Computed values

With HSE06 hybrid DFT, we obtain for B1 niobium carbide ((110) in-plane biaxial strain of -0.8%) a density of states within about 0.2 eV of the Fermi level of 0.289 states/eV per atom and a mean Fermi velocity of 10.24 10⁵ m/s.
Calculations on Ru8W (space group I4/mmm, No. 139) (+4.5% [001]/[110] shear strain) with r²SCAN-L yield a density of states within about 0.2 eV of the Fermi level of 1.123 states/eV per atom.
Calculations on Cs2KVBr6 (space group Fm-3m) (on the lattice of Cs2KVCl6) with r2SCAN meta-GGA (remark: doubtful: the average over energy may be far from the value at the Fermi level itself, and can even change the other way) yield a density of states within about 0.2 eV of the Fermi level of 0.720 states/eV per atom.
Calculations on SrLaRu2Ge2 (space group P4mm) with DFT (PBEsol) yield a density of states within about 0.2 eV of the Fermi level of 0.756 states/eV per atom.
With r²SCAN+D3(BJ), we obtain for VW2S3Se3 (space group Cm, No. 8) (under biaxial strain of +3% in the (100) plane, other dimensions fixed) a density of states within about 0.2 eV of the Fermi level of 0.342 states/eV per atom, an energy relative to the unstrained cell of 14.93 meV/atom and a mean in-plane stress, positive in tension of 4.053 GPa.
Calculations on CoHf4Zr (space group P4/mmm, No. 123) (uniaxial [001] strain of +2.4%) with r²SCAN+SOC yield a density of states within about 0.2 eV of the Fermi level of 1.069 states/eV per atom.
With r²SCAN-L, we obtain for Sn2Ag3Cu3Sb2 (space group Pm, No. 6) (remark: doubtful) a density of states within about 0.2 eV of the Fermi level of 0.410 states/eV per atom.
With DFT-LDA, we obtain for Cr2MoWC2 (space group Pm, No. 6) a density of states within about 0.2 eV of the Fermi level of 0.705 states/eV per atom.
With DFT (PBEsol), we obtain for SnCd2S2Te (space group P3m1, No. 156) a density of states within about 0.2 eV of the Fermi level of 0.128 states/eV per atom.
With DFT-LDA, we obtain for Ga4Mn (space group Im-3m, No. 229) (remark: not the ground state) a density of states within about 0.2 eV of the Fermi level of 0.602 states/eV per atom, a spin polarisation near the Fermi level of 16.02 % and a largest spin moment on one atom of 0.223 μB. In the lab, Ga4Mn (Im-3m) shows an ordered moment of 0.8 μB (cubic PtHg4 type, for Mn, 1.5 K, neutron powder diffraction).
With HSE06 hybrid DFT, we obtain for Bi2PbSr (space group P4/mmm, No. 123) (keeping the SrGaBi2 lattice) a density of states within about 0.2 eV of the Fermi level of 0.565 states/eV per atom and a mean Fermi velocity of 7.269 10⁵ m/s.
Calculations on AlGa2BP3Sb (space group P3m1, No. 156) ((0001) in-plane biaxial strain of +1.5%) with PBEsol+D3(BJ) yield a density of states within about 0.2 eV of the Fermi level of 0.133 states/eV per atom.